Simulation summary

r2SCAN+rVV10 predicts that InSb3O14P2 (space group P1, #1) has a magnetic moment of 0.0 μ_B/atom. DFT-r2SCAN gives Ga5V2 (space group P4/mbm, #127) a heat of formation of -0.3 eV/atom. Experiment gives it a formation enthalpy of -116 kJ/mol (powder, 298 K, direct synthesis calorimetry). r2SCAN+rVV10 gives InBrCl2 (space group C2/m, #12) a mean atomic volume of 28 Å³ per atom. DFT-r2SCAN predicts that Tc3NbTi2 (space group Cmmm, #65) has a heat of formation of -0.5 eV/atom. G0W0@r2SCAN (with r2SCAN's spin-orbit coupling added) gives AlAsO4 (space group I41md, #109) a theoretical lowest direct G₀W₀ quasiparticle gap including SOC of 3.80 eV and a theoretical difference between the direct and fundamental band gaps (G0W0+SOC) of 0.00 eV. DFT (LDA) gives a (131) slab of Pt4Si (space group Cmmm, #65) a workfunction of 5.7 eV. G0W0@r2SCAN (with r2SCAN's spin-orbit coupling added) predicts that ordered Cd0.5Zn0.5Se0.5S0.5 (space group R3m, #160) has a theoretical lowest direct G₀W₀ quasiparticle gap including SOC of 1.85 eV and a theoretical difference between the direct and fundamental band gaps (G0W0+SOC) of 0.00 eV. DFT-r2SCAN gives Cd5In2Sn5O18 (space group P21/m) an incompressibility of 181 GPa. r2SCAN+D4 gives Bi2Hf3N2 (space group R-3m, #166) a sliding energy barrier of 2.02 meV/Å^2 and a barrier height for layer gliding (at the higher-barrier gap where there are two) of 2.02 meV/Å^2. DFT-r2SCAN predicts that NaHg (space group Pm-3m) has a magnetic moment of 0.0 μ_B/atom. r2SCAN+rVV10 gives a (510) slab of BeZn4HgTe6 (space group C222, #21) a specific surface energy of 0.5 J m-2. DFT-r2SCAN gives V16MnZn7O48 (space group C2/m, #12) (remark: the magnetic order is undecided) a magnetic moment of 0.1 μ_B/atom. DFT-r2SCAN gives Ta4Ir4LaSr3Ba4O24 (space group P-43m, #215) a magnetic moment of 0.0 μ_B/atom. DFT-r2SCAN gives W2Cs3N5 (space group P-3m1, #164) an elastic shear modulus of 15 GPa and an E of 41 GPa. DFT-r2SCAN predicts that the (10-1) surface of BiAlSn6O16 (space group C2/m) (on: anion) has a H adsorption energy at an anion site of -2.99 eV. DFT-r2SCAN predicts that ZnO (space group Immm, #71) has a heat of formation of -1.5 eV/atom. Experimentally, ZnO (P63mc) has a formation enthalpy of -350.46 kJ/mol (single crystal, 298.15 K, calorimetry). DFT-r2SCAN predicts that GaTi8C4 (space group I4/m, #87) has a magnetic moment of 0.0 μ_B/atom. an optimally tuned hybrid (PBE-based) gives MgCaTe2 (space group R-3m, #166) a tuned fraction of short-range exact exchange of 36.4 % and a spatial spread of the Wannier orbital on which the hybrid functional is tuned of 3.04 Å². DFT-r2SCAN predicts that MgCa2Ba2Si2N6 (space group C2/c, #15) has a theoretical E_g of 2.6 eV. DFT-r2SCAN gives Th3AsN3 (space group R-3, #148) a magnetic moment of 0.0 μ_B/atom. r2SCAN+rVV10 gives PaO2(OH)·3H2O (space group P-1, #2) a D_calc of 4.38 g/cm3, an E_hull (compound itself excluded from the hull) of 30 meV/atom and an energy of cohesion of 4.60 eV/atom. DFT-PBEsol gives TaNb2O3 (space group P4/mmm) a D_calc of 9.35 g/cm3, an E_hull (compound itself excluded from the hull) of -7 meV/atom and a N(E_F) of 0.38 per eV per atom. DFT-r2SCAN gives Mn3VN4 (space group Pm-3m) a magnetic moment of 0.2 μ_B/atom. DFT-r2SCAN gives GaNbRh2 (space group I4/mmm, #139) a theoretical E_g of 0.0 eV.